First-principles data

- LiCoGa2 in Fm-3m, cubic: PBEsol formation energy from the elements -0.3 eV atom⁻¹
- CrTaNbC3 in I4mm: PBE density of states within about 0.2 eV of the Fermi energy 0.386 states/eV per atom, DOS spin polarization near EF 5.78 %, largest atomic spin magnetic moment 1.880 μ_B
- ordered Sc0.5Ga0.5N in R-3m, rhombohedral: PBE B0 201 GPa
- HfTiVN3 in P3m1: SevenNet-l3i5 (machine-learned potential) second-order elastic constant C44 115.1 GPa, Poisson's ratio from the Hill-averaged bulk and shear moduli 0.344, longitudinal wave speed cL in a polycrystal 6.424 km s⁻¹, shear sound speed (polycrystalline) 3.129 km s⁻¹, ΘD (elastic) 487.1 K
- RhSi (rhodium silicide) in P21/c, monoclinic, (100) in-plane biaxial strain of -1.5%: PET-OMAD-S (machine-learned potential) energy difference ΔE with respect to the unstrained lattice 7.298 meV per atom, average of the two in-plane principal stresses (tension taken as positive) -6.076 GPa
- Ba2ZnTeO6 in Fm-3m, cubic: PBEsol computed band-gap energy 0.5 eV [measured: Ba2ZnTeO6 (12-layer polytype, R-3m): band gap 3.52 eV (powder, UV-visible absorption)]
- LiC in P-6m2: r2SCAN+D3(BJ) computed band-gap energy 0.0 eV
- YSc2InN4 in P2/m, monoclinic: r2SCAN isotropic shear modulus μ (Hill approximation) 127.8 GPa, E_Hill 313.4 GPa, Poisson's ratio from the Hill-averaged bulk and shear moduli 0.226, longitudinal wave speed cL in a polycrystal 7.910 km s⁻¹, shear sound speed (polycrystalline) 4.708 km s⁻¹
- PbSe (lead(II) selenide) in Cmcm, orthorhombic: r2SCAN+rVV10 cell length a 4.274 angstrom, lattice parameter b 11.99 angstrom, c 4.433 angstrom, calculated density 8.364 g cm⁻³, mean nearest-neighbour distance 2.810 angstrom, shortest Pb nearest-neighbor distance 2.810 angstrom [measured: PbSe (cubic, Fm-3m): density 8.15 g/cm³]
- AgInBi in Imm2: PBEsol density of states within about 0.2 eV of the Fermi energy 0.417 states/eV per atom, mean Fermi speed 9.960 10⁵ m/s, ħω_p (directional average) 7.426 eV, direction-averaged ρλ 10.30 10⁻¹⁶ Ω m²
- NbRhCoAg in Pmmm, orthorhombic: MACE-MPA-0 (machine-learned potential) (remark: without LO-TO splitting) ω_max(Γ) 227 cm-1
- rock-salt strontium telluride, (001) in-plane biaxial strain of +1.5%: SCAN mean atomic volume 39 A^3/atom
- ScAlO3 (scandium aluminate) in R3c, rhombohedral: PBEsol B0 190 GPa [measured: ScAlO3 (orthorhombic perovskite, Pnma): bulk modulus 232 GPa (298 K)]
- In2GeSiO7 in Cm: MACE-MPA-0 (machine-learned potential) B0 129 GPa
- ordered Hf0.25Zr0.5Ti0.25O2 in C222, orthorhombic, (001) in-plane biaxial strain of -1%: PET-OMat-S (machine-learned potential) mean atomic volume 14 A^3/atom
- ordered In1.5Ga0.5S3 in R3, rhombohedral, (0001) in-plane biaxial strain of -3%: r2SCAN mean atomic volume 20 A^3/atom